MgGeN2 (R3m, no. 160) | HSE06@PBE | computed band gap Eg: 1.50 eV [observed: MgGeN2 (Pna21): band gap 4.28 eV (film, optical transmittance)]
MgF2 (Pa-3) | DFT-PBEsol | computed band gap Eg: 6.53 eV [observed: MgF2 (P42/mnm): band gap 12.2 eV]
Hf4C3N (Cmmm, no. 65), substitutional boron impurity at the nitrogen site (B_{N}), 1/4 substitution | DFT-PBE | electronic DOS in a window of about ±0.4 eV centered on the Fermi energy: 0.148 states/eV per atom
SrSn2Pb (P4/mmm) | DFT-PBE | mass per unit volume: 7.326 g/cm³ | mean NN distance: 3.493 Å | lattice parameter along the a axis: 4.944 Å | unit-cell parameter c: 4.935 Å | mean Pb–neighbor distance (12 nearest neighbors): 3.494 Å | mean Sn–neighbor distance (12 nearest neighbors): 3.494 Å
VO2(R), (100) facet, 13.7-Å-thick slab | DFT-r2SCAN (remark: doubtful: it includes the strain energy of another functional's geometry) | surface energy: 0.65 J/m2
Ti5C2N3 (I4/mmm, no. 139), substitutional hafnium impurity at the titanium site (Hf_{Ti}) (next to 2 C and 4 N), 10% Hf-doped | DFT-PBEsol | electronic DOS in a window of about ±0.4 eV centered on the Fermi energy: 0.325 states/eV per atom
Ti2SiTe6(010) slab (C2/m, no. 12), 7.3-Å-thick slab | DFT-PBE | ionization energy: 5.20 eV
rhombohedral LaOF(0001) slab, 20.1-Å-thick slab | DFT-PBEsol | computed band gap Eg: 4.04 eV
thallium oxide Tl2O (R-3m, no. 166), ultrathin sheet, layer count 2 | PBE+D4 | ionization energy: 4.67 eV
FeNbSe4 (Cm), sheet, 1 layer | PBE+D3(BJ) | cleavage energy Ecl: 0.51 J/m2
Ge2SiN4 (Cc), In substituting for Ge (site 1 of 2), 1 in 8 | DFT (LDA) | M_tot per cell: 1 μB | maximum spin magnetic moment on a single atom: 0.182 μB
tungsten nitride WN (P3m1, no. 156), neutral nitrogen vacancy (V_{N}), in the nitrogen-rich limit, using a cell of 36 atoms | DFT-PBEsol | E_f: 1.67 eV
rock-salt LaS (Fm-3m) | rSCAN | electronic DOS in a window of about ±0.2 eV centered on the Fermi energy: 0.517 states/eV per atom | mean carrier speed at the Fermi energy: 7.656 10⁵ m/s
niobium tungsten chromium nitride NbWCr2N2 (P4/nmm, no. 129), (100) facet, 4.5-Å-thick slab | DFT-PBE (remark: doubtful) | mean NN distance: 1.937 Å | height difference between the highest and lowest nuclei in the film: 3.179 Å | closest atom–atom distance: 1.841 Å
PdNiGe2 (Pmn21) | PET-OMat-S (machine-learned potential) | bulk modulus B: 122 GPa
zinc tungsten oxide ZnWO4 (P2/c, no. 13) | DFT-PBEsol | lattice parameter along the a axis: 4.671 Å | unit-cell parameter b: 5.717 Å | unit-cell parameter c: 4.927 Å [observed: a = 4.684, b = 5.71, c = 4.922 Å (monoclinic wolframite, powder, diffraction, on the paper's own axes)]
intermetallic NiW, slab cut parallel to the (110) plane, ca. 9 Å thick | DFT-PBEsol | lattice parameter along the a axis: 3.690 Å | unit-cell parameter b: 3.747 Å | mean NN distance: 2.545 Å | out-of-plane distance between the outermost atoms: 7.356 Å
BiSb3Se4Te2, substitutional bromine impurity at the selenium site (Br_{Se}) (site 4 of 4) in a sheet, 1/8 substitution | DFT-PBEsol (remark: doubtful) | M_tot per cell: 0.261 μB | maximum spin magnetic moment on a single atom: 0.015 μB
diamond cubic Si (Fd-3m), (001) surface, 8.2 Å film, hydrogen-capped | DFT-HSE06 | ionization energy: 5.60 eV
Pb2CGe(11-20) slab (R3m, no. 160), 4.0-Å-thick slab | DFT-PBE | CBM depth below vacuum: 3.91 eV
WVSeS3, ultrathin sheet | DFT-PBEsol (remark: doubtful) | electron work function: 5.55 eV
intermetallic Ti3Co (Pm-3m, no. 221) | PET-OMat-S (machine-learned potential) | ΔEf: -0.02 eV/atom
potassium platinum silicide K2PtSi2 (P-3m1, no. 164), (11-20) facet, 8.6-Å-thick slab | DFT-r2SCAN | CBM depth below vacuum: 3.56 eV
intermetallic MgAl2(010) slab (Cmmm, no. 65), 12.6-Å-thick slab | DFT-r2SCAN (remark: doubtful: it includes the strain energy of another functional's geometry) | surface energy: 0.88 J/m2
zirconium tin sulfide ZrSnS4 (P2/m, no. 10) | MACE-MPA-0+D3(BJ) (machine-learned potential) | G_VRH: 24.40 GPa | isotropic Young's modulus in the Voigt–Reuss–Hill (VRH) scheme: 62.42 GPa | νH: 0.279
Ga2NbSbO8 (Cm, no. 8), neutral oxygen vacancy (V_{O}) (site 8 of 8), 36-atom supercell, referenced to the pure elements | DFT-PBEsol | E_f: 5.23 eV
AgNiIn (I4mm), (100) surface, 6.3 Å film | DFT (LDA) | surface energy: 1.50 J/m2
Ga6AlP2As5 (R3m, no. 160) | PET-OMAD-S (machine-learned potential) | G_VRH: 38.25 GPa | isotropic Young's modulus in the Voigt–Reuss–Hill (VRH) scheme: 96.60 GPa | second-order elastic constant C11: 127.2 GPa | second-order elastic constant C12: 42.09 GPa | second-order elastic constant C13: 33.98 GPa | second-order elastic constant C33: 135.9 GPa
L10 PtZn(110) slab, 6.1-Å-thick slab | revPBE | electronic DOS in a window of about ±0.2 eV centered on the Fermi energy: 0.374 states/eV per atom
magnesium calcium chloride MgCaCl4 (P2/m, no. 10), ultrathin sheet, layer count 2 | PET-OMat-S+D3(BJ) (machine-learned potential) | cleavage energy Ecl: 0.20 J/m2
orthorhombic GeS (Pnma), sheet, 3 layers | rev-vdW-DF2 | mean NN distance: 2.440 Å | out-of-plane distance between the outermost atoms: 13.13 Å | mean interlayer spacing ⟨d⟩: 5.252 Å
willemite-II Si3N4, neutral interstitial oxygen atom (O_{i}), in the nitrogen-rich limit, using a cell of 28 atoms | DFT-PBEsol (remark: doubtful) | E_f: 1.85 eV